Computed values

## RuPd4AlI2 in I4/mmm, isolated sheet, N = 2 layers
PBE+D3(BJ) results
mean distance to the closest neighbouring atom: 2.709 Å
vertical distance between the top and bottom atoms: 18.07 Å
average spacing between neighboring layers: 10.35 Å

## SnPbGe2Se4 in Pm
r2SCAN results
remark: doubtful: it includes the strain energy of another functional's geometry
E_form: -0.35 eV per atom

## WMo3S8 in Pmm2
HSE06 results
calculated maximum bandgap in the neighbourhood of the Fermi energy: 1.352 eV
calculated HOMO-LUMO energy gap ΔE_HL: 1.352 eV

## HfHgO3 in R32
MACE-MPA-0 (machine-learned potential) results
incompressibility: 46 GPa

## Ta2CN in Imm2
PET-MAD-S 1.6 (machine-learned potential) results
atomic volume: 11.1 Å3/atom

## Li3YBi2(10-10) surface in P-3m1, t_film = 16.1 Å
PBE results
mean distance to the closest neighbouring atom: 2.857 Å
height difference between the highest and lowest nuclei in the film: 15.14 Å
minimum interatomic distance: 2.749 Å

## fcc palladium(111) surface, t_film = 17.9 Å
PBE results
work function Φ: 5.19 eV
measured: work function = 5.67 eV ((111) face, from a review of measurements)

## LiBC5 in Amm2, nickel substitutional on lithium, x_Ni = 16.7%
PBE results
near-Fermi-level density of states (DOS, window half-width ≈ 0.4 eV): 0.077 states/eV per atom
spin polarization near E_F: -32.42 %
total magnetic moment per cell: 0.732 μB
highest spin magnetic moment among all atomic sites: 0.551 μB

## zinc-blende indium phosphide(110) surface in F-43m, t_film = 14.5 Å
WC results
remark: doubtful: it includes the strain energy of another functional's geometry
surface formation energy: 0.69 J/m²
measured: surface energy = 0.86 J/m² (single crystal, (110) face, indentation bend fracture)

## CSi7(11-20) surface in P3m1, t_film = 3.6 Å
WC results
ionization potential (IP): 5.02 eV

## CoB (cobalt monoboride) in Pnma, (001)-oriented surface, t_film = 7.8 Å
PBE results
work function Φ: 4.83 eV

## GeSc2Se2Te2 in Imm2, arsenic substitutional on selenium (4-fold site), x_As = 10%
r2SCAN results
lattice parameter a: 5.688 Å
unit cell dimension b: 5.721 Å
lattice parameter c: 11.47 Å
average distance from the impurity site to the 4 nearest atoms: 2.693 Å
ΔV/V (per-atom volumes): 0.266 %

## ScInGa2O6 in R3
PBEsol results
atomic volume: 11.0 Å3/atom

## RhCo in R-3m, (10-10) surface, 6.1 Å film
PBE results
net spin moment: 1.31 μB/atom

## In3Al3P2Sb4 in P3m1
LDA results
calculated HOMO-LUMO energy gap ΔE_HL: 0.045 eV

## SnPtSe4 in P-3m1, Bi substituting for Se (next to 3 Sn), 1 in 16
MACE-MPA-0 (machine-learned potential) results
remark: doubtful: it includes the strain energy of another functional's geometry
substitutional energy: 1.21 eV